First-principles data

(1 0 0)-oriented orthorhombic Ti2RuNiGe2 surface in Pmn2_1, 3.8-Å-thick slab by DFT-HSE06 → work function 4.59 eV
triclinic BaIrO5 in P-1 by r²SCAN+D3(BJ) → density of states within about 0.4 eV of the Fermi level 0.565 states/eV per atom
tetragonal ordered ZrIn0.5Al0.5 in P4/mmm, Zn-for-Al substitution (ZnAl), 1 out of 8 by DFT-r2SCAN → density of states within about 0.4 eV of the Fermi level 0.635 states/eV per atom
(1 1 0)-oriented tetragonal Nb4Mo3Cr surface in P4/mmm, 4.5-Å-thick slab by DFT-HSE06 (remark: doubtful: it includes the strain energy of another functional's geometry) → surface energy 2.56 J/m²
tetragonal LaNiBN in P4/nmm by DFT-r2SCAN → volume 12.9 Å³ per atom [experimental value: volume = 13.29 Å³/atom (diffraction)]
(10-10)-oriented hexagonal MnAl6Si2 surface in P-62m, 17.7-Å-thick slab by DFT-r2SCAN → surface energy 0.93 J/m²
tetragonal Au3Ag in I4/mmm by DFT-PBEsol → energy of formation -0.04 eV per atom
orthorhombic Mn4Fe3NiGe4 in Imm2 by PBEsol+DMFT → largest lasting moment of a d shell in the paramagnet 2.676 μB, largest instantaneous moment of a d shell 3.038 μB
monoclinic YScIn2N4 in P2_1/m, Zr-for-Y substitution (ZrY), 1 out of 4 by DFT-r2SCAN → substitution energy 0.84 eV
orthorhombic ordered In0.75Al0.25As in Amm2, neutral In-on-Al antisite (InAl), 32-atom cell, chemical potentials of the pure elements by DFT-HSE06 (remark: doubtful: it includes the strain energy of another functional's geometry) → defect formation energy 0.38 eV
orthorhombic Li3PTe4 in Pmn2_1 by DFT-r2SCAN → energy of formation -0.58 eV per atom
(1 0 0)-oriented tetragonal PrCu2Ge2 surface in I4/mmm, 4.1-Å-thick slab by DFT-PBEsol → net moment 0.45 μB per atom
tetragonal Rb2PdH4 in I4/mmm by DFT-HSE06 → shear modulus (Hill average) 6.55 GPa, Young's modulus (Hill average) 16.91 GPa, elastic constant C11 21.38 GPa, elastic constant C12 8.75 GPa, elastic constant C13 8.58 GPa, elastic constant C33 27.92 GPa
MgZn3O4 in P21/m, (010) surface, 6.0 Å film by DFT-HSE06 → electron affinity 3.80 eV
monoclinic La5NO2Se4 in C2/m by DFT-PBEsol → mean electron mass 1.24 electron masses
tetragonal Hf3Ge2 in P4/mbm by SOGGA11 → density of states within about 0.4 eV of the Fermi level 0.650 states/eV per atom